DFT results

## Pb4SSeTe2 [R3m, rhombohedral], P = 3 GPa
SevenNet-l3i5 (machine-learned potential) results
remark: without LO-TO splitting
highest Γ-point phonon frequency: 199 cm^-1

## FeNiCo [Imm2, orthorhombic]
GAM results
total magnetic moment per atom: 1.76 μB/atom
measured: Fe0.3333Co0.3333Ni0.3333 (alloy, Fm-3m): saturation moment per atom 1.7 μB (5 K, SQUID magnetometry)

## ZrNiCuAl [F-43m], +0.75% biaxial strain in the (001) plane
PBEsol results
cell volume per atom: 14.3 A^3/atom

## NS [P21/c, monoclinic], P = 1.5 GPa
HSE06+D3 results
remark: doubtful: a label or description may not fit the structure that was computed
calculated minimum direct band gap: 3.614 eV

## ZnCo4Mn3 [R-3m, rhombohedral]
MACE-MPA-0 (machine-learned potential) results
E_form: -0.04 eV atom⁻¹

## PbCdSn2S4 [C2/m]
r2SCAN results
E_form: -0.56 eV atom⁻¹

## PbCa2Sb2 [Immm, orthorhombic]
MACE-MPA-0 (machine-learned potential) results
B0: 36 GPa

## ZnTe [P6422, hexagonal]
WC results
lowest optical-branch frequency at the BZ center (negative for an imaginary mode): 43.79 cm^-1

## Sc2NiAg [P4/mmm]
PBEsol+SOC results
calculated band gap Eg: 0.00 eV

## Al2CuCo [Fm-3m, cubic]
SCAN results
DOS near EF (about ±0.2 eV): 0.508 states/eV per atom
⟨vF⟩: 5.564 10⁵ m/s

## Os2Se5 [C2/m, monoclinic]
optB86b-vdW results
remark: doubtful: it includes the strain energy of another functional's geometry
E_form: 0.20 eV atom⁻¹

## Mo8Ta [I4/mmm, tetragonal], P = 4.5 GPa
optB88-vdW results
calculated band gap Eg: 0.00 eV

## HfGeO4 [Pmn21]
r2SCAN results
CBM effective mass: 0.39 mₑ

## Zn2Ag4Si2Se5S3 [P1, triclinic]
PBEsol results
E_form: -0.42 eV atom⁻¹

## ZrSrN2 [R-3m, rhombohedral]
HSE06 results
calculated minimum direct band gap: 1.715 eV

## Na2Li2SeTe [P4mm, tetragonal]
AM05 results
calculated band gap Eg: 1.33 eV

## MnVRb2F6 [Fm-3m, cubic]
MACE-MPA-0 (machine-learned potential) results
polycrystalline longitudinal elastic wave velocity vl: 4.912 km s⁻¹
transverse wave speed cT in a polycrystalline solid: 2.826 km s⁻¹
θD from the mean sound velocity: 371.8 K

## Sn2HfGeN4 [Cm], +2% uniaxial strain along [010]
PBEsol results
static dielectric constant κ: 22.6

## Mo4Ta [R-3m, rhombohedral]
RPA@r2SCAN results
E_form: -0.11 eV atom⁻¹

## Zn4HgSe4Te [Imm2, orthorhombic]
DSH results
calculated minimum direct band gap: 1.716 eV

## Cs2CaTe2 [Ibam]
HSE06 results
cell volume per atom: 50.9 A^3/atom

## Cd4Hg2SeTe5 [P3m1, trigonal]
r2SCAN results
CBM effective mass: 0.04 mₑ

## LiFeBa2 [R3m, rhombohedral]
PBEsol results
remark: not the ground state
total magnetic moment per atom: 0.53 μB/atom

## Zn4BeTe5 [R3m, rhombohedral]
PBE0+SOC results
calculated minimum direct band gap: 2.846 eV

## NiAs-type NbS [P63/mmc, hexagonal], biaxially strained by +1.5% in the (10-10) plane
MACE-MPA-0 (machine-learned potential) results
remark: without LO-TO splitting
highest Γ-point phonon frequency: 361 cm^-1

## Zn3Cd2S3Se2 [Imm2, orthorhombic]
optB88-vdW results
E_form: -0.77 eV atom⁻¹

## Cu2GeSSe2 [Cmc21]
PET-OMat-S (machine-learned potential) results
Hill shear modulus: 26.71 GPa
Hill-averaged Young's modulus: 70.22 GPa
Poisson's ratio from the Hill-averaged bulk and shear moduli: 0.315
polycrystalline longitudinal elastic wave velocity vl: 4.388 km s⁻¹
transverse wave speed cT in a polycrystalline solid: 2.283 km s⁻¹
θD from the mean sound velocity: 275.5 K

## MgY2Cu [P4mm]
PBEsol results
⟨ρλ⟩ (orientational average): 10.02 10⁻¹⁶ Ω m²
ρλ perpendicular to the c-axis: 10.21 10⁻¹⁶ Ω m²
product of resistivity and electron mean free path along the c direction: 9.651 10⁻¹⁶ Ω m²
Poisson's ratio from the Hill-averaged bulk and shear moduli: 0.297
polycrystalline longitudinal elastic wave velocity vl: 4.095 km s⁻¹
transverse wave speed cT in a polycrystalline solid: 2.199 km s⁻¹

## CaBi2O6 [P-31m], +0.5% biaxial strain in the (0001) plane
HSE06 results
relative change in the (0001) interplanar spacing: -0.539 %

## Mg4CdZnS6 [P2/m]
HSE06 results
calculated band gap Eg: 2.51 eV

## Al3In2As5 [I-4m2, tetragonal]
PET-MAD-S 1.6 (machine-learned potential) results
cell volume per atom: 25.0 A^3/atom

## AlZnMgCa [F-43m, cubic], P = 1.5 GPa
HSE06 results
calculated band gap Eg: 0.00 eV